{"compound": "C3S8", "space_group": "P-1", "measured": "volume = 20.98 Å³/atom (diffraction)", "method": "r2SCAN+rVV10", "volume [Å³ per atom]": 20}
{"compound": "monoclinic Ta2Hf2C3", "space_group": "C2/m, #12", "method": "DFT-PBEsol", "volume [Å³ per atom]": 13}
{"compound": "tetragonal Sn2InCo4Sb", "space_group": "I4/mmm, #139", "method": "DFT-PBEsol", "density [g/cm³]": 8.855, "mean distance to the nearest neighbour [Å]": 2.517, "lattice constant a [Å]": 5.098, "lattice constant c [Å]": 10.24, "mean distance from the Co site to its 6 nearest neighbours [Å]": 2.553}
{"compound": "hexagonal Ga2La", "space_group": "P6/mmm, #191", "system": "+1% uniaxial strain along [1-100]", "method": "MS2", "density of states within about 0.2 eV of the Fermi level [states/eV per atom]": 0.526, "mean Fermi velocity [10⁵ m/s]": 4.835, "energy relative to the unstrained cell [meV/atom]": 1.043, "uniaxial stress, positive in tension [GPa]": 1.444}
{"compound": "tetragonal PtMoNb2", "space_group": "P4/mmm, #123", "method": "DFT-PBEsol", "volume [Å³ per atom]": 16}
{"compound": "trigonal In2CoAu3", "space_group": "P3m1, #156", "method": "hybrid DFT (HSE06)", "computed band gap [eV]": 0.0}
{"compound": "tetragonal PdPtCo2", "space_group": "P4/mmm, #123", "system": "no spin", "method": "DFT (LDA)", "volume [Å³ per atom]": 12}
{"compound": "trigonal In4Co6BiAu", "space_group": "P3m1, #156", "method": "MACE-MPA-0 (machine-learned potential)", "volume [Å³ per atom]": 17}
{"compound": "trigonal Pt2SrO6", "space_group": "P-31m, #162", "method": "DFT (r2SCAN)", "density of states within about 0.2 eV of the Fermi level [states/eV per atom]": 0.999, "shear modulus (Hill average) [GPa]": 36.58, "Young's modulus (Hill average) [GPa]": 97.86, "elastic constant C11 [GPa]": 204.3, "elastic constant C12 [GPa]": 124.6, "elastic constant C13 [GPa]": 64.22}
{"compound": "tetragonal Hg2Mg2Sr", "space_group": "I4/mmm, #139", "method": "DFT-PBEsol", "computed band gap [eV]": 0.0}
{"compound": "rhombohedral RbIBr6", "space_group": "R-3m, #166", "method": "PET-MAD-S 1.6 (machine-learned potential)", "bulk modulus [GPa]": 10}
{"compound": "tetragonal Fe3CrHf4", "space_group": "P4/mmm, #123", "method": "PET-OMat-S (machine-learned potential)", "bulk modulus [GPa]": 151}
{"compound": "NbSnS2Se2", "space_group": "C2/m", "method": "rVV10", "lowest optical phonon at the zone centre (negative if imaginary) [cm⁻¹]": -127.3}
{"compound": "orthorhombic MnFeSe3", "space_group": "Cmc21, #36", "method": "SevenNet-l3i5 (machine-learned potential)", "formation energy [eV per atom]": -0.3}
{"compound": "4H-tin disulfide", "measured": "SnS2 (CdI2 type, P-3m1): refractive index = 2.72 (single crystal, at 2100 nm, in the basal plane, 300 K, reflectivity)", "method": "rev-vdW-DF2", "onset of strong absorption (10 per μm) [eV]": 2.053, "reflectance at 589 nm [%]": 32.81, "refractive index at 589 nm": 3.600, "extinction coefficient at 589 nm": 0.521, "refractive index at 193 nm": 1.913, "extinction coefficient at 193 nm": 2.826}
{"compound": "alpha-zinc phosphide", "system": "at 20 GPa", "measured": "Zn3P2 (P42/nmc) at ambient pressure: band gap = 1.5 eV (300 K, direct)", "method": "hybrid DFT (HSE06)", "computed smallest direct gap [eV]": 1.019}
{"compound": "SrGeF", "space_group": "R-3m", "method": "SevenNet-l3i5 (machine-learned potential)", "bulk modulus [GPa]": 43}
{"compound": "trigonal Zn2Au2Ca3Sb4", "space_group": "P-3m1, #164", "method": "DFT (r2SCAN)", "density of states within about 0.4 eV of the Fermi level [states/eV per atom]": 0.110}
{"compound": "orthorhombic OsBaN3", "space_group": "Pmc21, #26", "method": "DFT-PBEsol", "density of states within about 0.2 eV of the Fermi level [states/eV per atom]": 0.240}
{"compound": "TiCo7", "space_group": "P-6m2", "system": "+1.5% biaxial strain in the (0001) plane, other dimensions held", "method": "DFT-PBEsol", "remark": "doubtful", "density of states within about 0.2 eV of the Fermi level [states/eV per atom]": 1.093, "spin polarisation near the Fermi level [%]": -58.93, "largest spin moment on one atom [μB]": 1.551, "energy relative to the unstrained cell [meV/atom]": 7.609, "mean in-plane stress, positive in tension [GPa]": 7.285}
{"compound": "cubic NbHfBaNaO6", "space_group": "F-43m, #216", "method": "MACE-MPA-0 (machine-learned potential)", "volume [Å³ per atom]": 14}
{"compound": "orthorhombic-I hafnia", "space_group": "Pbca, #61", "system": "+4.5% shear strain between [001] and [010]", "method": "AK13", "hole mass (harmonic mean over directions) [m_e]": 2.541}
{"compound": "CSi7", "space_group": "R-3m", "method": "DFT (r2SCAN)", "formation energy [eV per atom]": 0.4}
{"compound": "orthorhombic Pt4HfScSi2", "space_group": "Amm2, #38", "method": "r2SCAN+rVV10", "volume [Å³ per atom]": 16}